First-principles data

crystal, symmetry, case, theory, remark, result, experiment
tetragonal HCl, #107, 2 GPa, r²SCAN+D3(BJ), doubtful, a-axis lattice constant 3.613 Å; volume change -15.76 %, -
trigonal ReTaTe4, #164, 6 GPa, rev-vdW-DF2, -, a-axis lattice constant 3.549 Å; lattice parameter c 25.80 Å; mass per unit volume 10.36 g cm⁻³; mean nearest-neighbour (NN) spacing 2.720 Å; mean distance between the tellurium site and the 3 closest atoms 2.721 Å, -
orthorhombic MoTi, #65, +3% [001] uniaxial strain, DFT (LDA), -, a-axis lattice constant 3.081 Å; b lattice parameter 4.538 Å; lattice parameter c 4.329 Å; mass per unit volume 7.892 g cm⁻³; mean nearest-neighbour (NN) spacing 2.657 Å; minimum first-shell distance around Ti 2.657 Å, -
orthorhombic ZnFeGeO4, #62, -, PBE+U, -, a-axis lattice constant 10.72 Å; b lattice parameter 6.211 Å; lattice parameter c 4.998 Å, -
trigonal ordered W0.5Mo0.5Se1.5Te0.5, #156, -4.5% [1-100] uniaxial strain, PBE+D3(BJ), -, a-axis lattice constant 3.231 Å; lattice parameter c 13.07 Å; mass per unit volume 8.817 g cm⁻³; mean nearest-neighbour (NN) spacing 2.536 Å; minimum first-shell distance around W 2.508 Å; maximum first-shell bond length around tungsten 2.716 Å, -
Ba2Hf2O5S, Pmmm, at 6 GPa, DFT (PBE), -, a-axis lattice constant 4.124 Å; b lattice parameter 4.684 Å; lattice parameter c 8.289 Å; mass per unit volume 7.712 g cm⁻³; mean nearest-neighbour (NN) spacing 2.261 Å; minimum first-shell distance around O 2.041 Å, -
hexagonal ReMoTe4, #187, -, PBE+D3(BJ), -, a-axis lattice constant 3.537 Å; lattice parameter c 13.41 Å; mass per unit volume 9.059 g cm⁻³; mean nearest-neighbour (NN) spacing 2.706 Å, -
hexagonal SnNaN, #186, -3% [0001] uniaxial strain, DFT (PBEsol), -, a-axis lattice constant 3.330 Å; lattice parameter c 10.56 Å; mass per unit volume 5.100 g cm⁻³; mean nearest-neighbour (NN) spacing 2.289 Å; minimum first-shell distance around N 2.198 Å; maximum first-shell bond length around nitrogen 2.198 Å, "unstrained SnNaN (P63mc): a = 3.331, c = 10.892 Å (220 K, diffraction)"
orthorhombic Ni3Pd, #65, +1% [001] uniaxial strain, DFT (PBE), -, a-axis lattice constant 5.150 Å; b lattice parameter 7.157 Å; lattice parameter c 2.646 Å; mass per unit volume 9.619 g cm⁻³; mean nearest-neighbour (NN) spacing 2.571 Å; minimum first-shell distance around Ni 2.571 Å, -
rhombohedral ordered Sc0.8In0.2N, #166, -1.6% (0001) biaxial strain, DFT (PBEsol), -, a-axis lattice constant 3.143 Å; lattice parameter c 39.11 Å; mass per unit volume 5.429 g cm⁻³; mean nearest-neighbour (NN) spacing 2.223 Å; minimum first-shell distance around Sc 2.201 Å; maximum first-shell bond length around scandium 2.231 Å, -
hexagonal FeCaP, #187, -, DFT (PBE), -, a-axis lattice constant 3.879 Å; lattice parameter c 4.237 Å, -
trigonal WTaS2Se2, #156, +1.5% (0001) biaxial strain, PBE+D3(BJ), -, a-axis lattice constant 3.339 Å; lattice parameter c 12.30 Å; mass per unit volume 8.204 g cm⁻³; mean nearest-neighbour (NN) spacing 2.491 Å; minimum first-shell distance around S 2.437 Å; maximum first-shell bond length around sulfur 2.461 Å, -